When monoclinic ordered Ta₀.₅Nb₀.₅C in Cm is calculated with PET-OMat-S (machine-learned potential), the formation energy is -0.59 eV per atom.
When trigonal GaB₅N₅As in P3m1 is calculated with GFN1-xTB (tight binding) (remark: without LO-TO splitting), the highest zone-center phonon is 985 cm⁻¹.
We ran HSE06 on orthorhombic BaPbTi₂O₆ in Amm2 (at 9 GPa) and found that its computed band gap is 3.13 eV.
We ran AM05 on monoclinic Au in C2/m and found that its density of states within about 0.2 eV of the Fermi level is 0.288 states/eV per atom and its mean Fermi velocity is 13.64 10⁵ m/s.
When tetragonal BaSr₂Sn₃O₉ in P4/mmm (+0.8% biaxial strain in the (001) plane) is calculated with PBEsol, the volume is 13.8 Å³ per atom.
When tetragonal Pb₂BiTaO₆ in P4/mmm is calculated with PBE, the formation energy is -1.51 eV per atom.
We ran revPBE+D3(BJ) on zinc-blende ZnS in F-43m (+1% uniaxial strain along [111]) and found that its energy relative to the unstrained cell is 0.770 meV/atom and its uniaxial stress, positive in tension is 1.295 GPa.
We ran r2SCAN on monoclinic Na₂CoSnO₄ in C2/m (+1% biaxial strain in the (001) plane) and found that its magnetic moment is 0.38 μB per atom.
When orthorhombic ordered Si₀.₅Ge₀.₁₂₅Sn₀.₃₇₅ in Cmm2 (+1.6% biaxial strain in the (001) plane) is calculated with rev-vdW-DF2, the computed band gap is 0.00 eV.
When rhombohedral CuInF₄ in R-3m is calculated with vdW-DF-cx, the volume is 12.6 Å³ per atom.
When Si in Pm-3m is calculated with LDA, the density of states within about 0.2 eV of the Fermi level is 0.415 states/eV per atom and the mean Fermi velocity is 13.35 10⁵ m/s.
We ran LAK on rhombohedral ordered Zr₀.₇₅Ti₀.₂₅N in R-3m (-3% biaxial strain in the (0001) plane) and found that its volume is 11.3 Å³ per atom.
When monoclinic TiSiP₂I₂ in Pm is calculated with r2SCAN+D3(BJ), the computed band gap is 0.00 eV.
When hexagonal TaWSe₄ in P-6m2 (+1% biaxial strain in the (0001) plane) is calculated with PBE+D3(BJ), the strain normal to the (0001) plane is -0.636 %.
When orthorhombic Co₃NiSi₈ in Pmmm is calculated with revPBE, the density of states within about 0.4 eV of the Fermi level is 0.262 states/eV per atom.
When monoclinic TiSi₂O₆ in C2 is calculated with PBE, the volume is 15.1 Å³ per atom.
We ran PBEsol on trigonal Fe₈PtNi₃ in P-3m1 (-1.5% uniaxial strain along [0001]) and found that its mean transverse strain is 0.429 %.
When rhombohedral ordered CuTa₀.₅Nb₀.₅O₃ in R3 is calculated with MACE-MPA-0 (machine-learned potential) (remark: without LO-TO splitting), the highest zone-center phonon is 771 cm⁻¹.
We ran PBE0@PBE on B1 SrTe (+2% uniaxial strain along [111]) and found that its computed band gap is 3.19 eV. In the lab, unstrained SrTe (Fm-3m) shows a smallest direct gap of 3.6 eV (optical spectroscopy).
When orthorhombic AuTe₂I in Pmma (+3% biaxial strain in the (010) plane) is calculated with r2SCAN, the energy relative to the unstrained cell is 9.796 meV/atom and the mean in-plane stress, positive in tension is 1.571 GPa.
When hexagonal ordered InGa₀.₅Al₀.₅S₃ in P-6m2 is calculated with HSE06, the computed band gap is 1.40 eV.
We ran HSEsol on Sn2SSe in Pmn21 and found that its computed band gap is 0.96 eV.
When monoclinic HfZr₅N₆ in C2/m is calculated with LDA, the density of states within about 0.4 eV of the Fermi level is 0.320 states/eV per atom.
When monoclinic GeSi₅ in Pm is calculated with PBE, the hole mass (harmonic mean over directions) is 0.200 m_e.
When Ta2Nb2CN3 in C2/m is calculated with PBEsol, the lattice constant a is 12.11 Å, the lattice constant b is 2.983 Å, the lattice constant c is 5.163 Å, the density is 11.84 g/cm³, the mean distance to the nearest neighbour is 2.192 Å and the β of the conventional cell is 115.2 °.
When monoclinic ordered AlTe₀.₂₅Se₀.₃₇₅S₀.₃₇₅ in Cm is calculated with rev-vdW-DF2, the volume is 25.5 Å³ per atom.
When AlB2-type ZrB2 in P6/mmm (+1.2% uniaxial strain along [11-20]) is calculated with PBE, the lattice constant c is 3.534 Å, the density is 6.021 g/cm³, the mean distance to the nearest neighbour is 2.066 Å, the shortest distance from Zr to its first shell of neighbours is 2.545 Å, the longest distance from Zr to its first shell of neighbours is 2.555 Å and the mean transverse strain is -0.180 %. Experimentally, unstrained ZrB2 (AlB2-type hexagonal (C32), P6/mmm) has a = 3.167, c = 3.531 Å (ceramic, X-ray diffraction). Experimentally, unstrained ZrB2 (P6/mmm) has a density of 6.1 g/cm³ (pore-free).
When a two-dimensional (2D) nanosheet of ordered MoSe₀.₅Te₁.₅ (+1% uniaxial strain along a shortest lattice vector, other dimensions held) is calculated with HSE06 (remark: doubtful), the electron affinity is 3.90 eV.
We ran LDA on monoclinic ordered Hf₀.₂₅Zr₀.₇₅O₂ in Pm (-1.2% biaxial strain in the (001) plane) and found that its hole mass (harmonic mean over directions) is 2.027 m_e.
We ran PET-OMAD-S (machine-learned potential) on tetragonal PbTiN₂ in P4/nmm (-3.6% biaxial strain in the (100) plane) and found that its volume is 13.4 Å³ per atom.
We ran PBEsol on rhombohedral ordered CdS₀.₅Se₀.₅ in R3m (remark: without LO-TO splitting) and found that its highest zone-center phonon is 263 cm⁻¹.
When monoclinic ordered Na₀.₅Li₀.₅YTe₂ in Cm is calculated with LDA (remark: doubtful: it includes the strain energy of another functional's geometry), the formation energy is -1.28 eV per atom.